Formula; Space group; Case; Method; Remark; Result; lab value
NaZnAs; P4/nmm; under biaxial strain of +1.5% in the (001) plane; PBEsol; -; calculated band gap 0.39 eV; -
RbKS3; Cmc2_1; uniaxial [001] strain of -3%; WC; -; calculated band gap 1.30 eV; -
InGe2NbO6; P4/mmm; -; PBEsol; without LO-TO splitting; highest zone-center phonon frequency 813 cm⁻¹; -
Pb2HfTiO6; P4mm; under biaxial strain of -2% in the (001) plane; PBEsol; -; "hole mass (harmonic mean over directions) 0.485 m_e; energy relative to the unstrained cell 7.489 meV/atom; mean in-plane stress, positive in tension -4.123 GPa"; -
MgCdZn2Te4; Cm; under biaxial strain of +0.75% in the (001) plane; r2SCAN; -; "energy relative to the unstrained cell 0.622 meV/atom; mean in-plane stress, positive in tension 0.463 GPa"; -
Pb5Zr3Ti2O15; R3m; -1.2% biaxial strain in the (0001) plane; LDA; -; hole mass (harmonic mean over directions) 0.721 m_e; -
Cd6HgTe7; R3m; -3% uniaxial strain along [0001]; Stillinger-Weber (force field); -; volume 33.5 Å³ per atom; -
LaYSe3; P3m1; keeping the LaYS3 lattice; PBEsol; -; "mean distance to the nearest neighbour 2.790 Å; mean distance from the Se site to its first shell of neighbours 3.087 Å"; -
Ag3Zn3Sn2; Pmm2; -; PBE; -; volume 19.5 Å³ per atom; -
Ag3Al5; P4/mmm; under biaxial strain of +2% in the (001) plane; EAM (force field); -; "energy relative to the unstrained cell 3.660 meV/atom; mean in-plane stress, positive in tension 1.628 GPa"; -
Y3InN4; R-3m; -; r2SCAN; -; formation energy -1.47 eV per atom; -
MgCd2HgS4; P1; P1 ordered phase, 67% dissimilar pairs; MACE-MPA-0 (machine-learned potential); -; formation energy -0.71 eV per atom; -
HfZr4N5; R-3m; -; PET-OMat-S (machine-learned potential); -; lowest optical phonon at the zone centre (negative if imaginary) 86.11 cm⁻¹; -
LiNbO3-type NiPbO3; -; -; PBE+U; -; "lattice constant a 5.440 Å; lattice constant c 14.40 Å"; a = 5.363, c = 14.09 Å
HfZrTi2O8; I-4; keeping the HfZrGe2O8 lattice; PBE; without LO-TO splitting; highest zone-center phonon frequency 778 cm⁻¹; -
NbWAl10; P312; +2% biaxial strain in the (0001) plane; LAK; doubtful; density of states within about 0.4 eV of the Fermi level 0.268 states/eV per atom; -
Co3Pt2Pd; P4/mmm; +1.6% uniaxial strain along [110]; PBE; -; "density of states within about 0.2 eV of the Fermi level 1.125 states/eV per atom; spin polarisation near the Fermi level -68.96 %; largest spin moment on one atom 1.903 μB"; -
wurtzite CdTe; P6_3mc; -; PBE0; -; calculated band gap 2.01 eV; CdTe (P63mc): band gap = 1.47 eV (film, UV-Vis absorption)
GeSi5N8; Pm; under biaxial strain of -3.6% in the (100) plane; r2SCAN; -; calculated band gap 4.78 eV; -
Ti; Fm-3m; -0.8% uniaxial strain along [110]; PET-OMat-S (machine-learned potential); -; volume 17.2 Å³ per atom; unstrained Ti (P63/mmc): volume = 17.66 Å³/atom (diffraction)
HfWO5; Pmn2_1; -; WC; -; calculated smallest direct gap 1.064 eV; -
Nb2C; P-3m1; +2.4% biaxial strain in the (0001) plane; MACE-MPA-0 (machine-learned potential); -; "energy relative to the unstrained cell 20.46 meV/atom; mean in-plane stress, positive in tension 9.271 GPa"; -
Ag2TaNbO6; R3; -; PBEsol; -; mean electron effective mass 0.83 electron masses; -
Cu3MnO3; P4_2/mnm; -; PBE+U; -; largest spin moment on one atom 3.920 μB; -